First-principles data

Q: What does HSE06 give for ordered Mg0.5Zn0.5O (R3m, No. 160) (under 5 GPa)?
A: The calculated band gap Eg is 3.5 eV.
In the lab, Mg0.5Zn0.5O (alloy, P63mc) shows a band gap of 4.5 eV (film).